- Mn7SiO12 (space group I41/acd): r²SCAN+D3 (remark: D3 may have made this false) a-axis length 9.466 Å, unit-cell edge length c 18.697 Å [observed: a = 9.426, c = 18.696 Å (diffraction)]
- pyrite-type NiS2 (space group Pa-3): r²SCAN+D3 a-axis length 5.653 Å [observed: a = 5.687 Å]